Crystal  Symmetry  Case  Theory  Result  lab value
CaRhGa  P4/nmm, No. 129  -  LDA+U  N(E) within ~0.2 eV of E_F 0.330 states/eV per atom  -
ZrInZn2  P4/mmm  -  r2SCAN  c-axis resistivity–mean free path product 14.10 10⁻¹⁶ Ω m²  -
ScInPbCl6  P312  on the lattice of ScInPbBr6  HSE06+BSE  binding energy E_bind of the lowest momentum-direct exciton 1.356 eV; E_opt (first bright exciton) 3.567 eV; index of refraction n at a wavelength of 589 nm accounting for electron-hole attraction 2.048  -
vacancy-ordered double perovskite Rb2SnBr6  Fm-3m  +1.5% biaxial strain in the (001) plane  PBE0@PBE  calculated lowest direct bandgap 3.050 eV  -
ordered CGe3.5Si1.5  P3m1, No. 156  -  r2SCAN  lowest zone-center optical phonon frequency (negative if imaginary) 50.56 cm⁻¹  -
Ta2ZrC2Si  I4mm, No. 107  -  r²SCAN+SOC  N(E) within ~0.2 eV of E_F 0.313 states/eV per atom  -
PdSnS2  R-3m, No. 166  -  PBEsol  N(E) within ~0.2 eV of E_F 0.567 states/eV per atom; ⟨v_F⟩ 6.362 10⁵ m/s; arithmetic mean of the Voigt and Reuss shear moduli 31.39 GPa; aggregate Young's modulus Y (VRH) 84.84 GPa; elastic stiffness coefficient c11 135.5 GPa; elastic stiffness coefficient c12 76.25 GPa  -
SrSnCl6  Fm-3m, No. 225  -  SevenNet-0 (machine-learned potential)  arithmetic mean of the Voigt and Reuss shear moduli 7.38 GPa; aggregate Young's modulus Y (VRH) 19.56 GPa; elastic stiffness coefficient c11 53.90 GPa; elastic stiffness coefficient c12 1.07 GPa; elastic stiffness coefficient c44 1.91 GPa; polycrystalline Poisson's ratio ν (Hill average) 0.326  -
PbTe  P63/mmc, No. 194  -  LDA  atomic volume 32.6 A^3/atom  PbTe (Fm-3m): volume = 33.36 Å³/atom (120 K, diffraction)
InAlN2  R-3m  +3.6% biaxial strain in the (0001) plane, other dimensions held  PBEsol  total energy per atom referenced to zero strain 40.90 meV/atom; mean in-plane stress (negative in compression) 16.53 GPa  -
KRbMg2As2  P4mm, No. 99  -  r2SCAN  E_f -0.84 eV atom⁻¹  -
BaAg2TiF8  P2/m  -0.75% biaxial strain in the (100) plane  r2SCAN  atomic volume 15.6 A^3/atom  -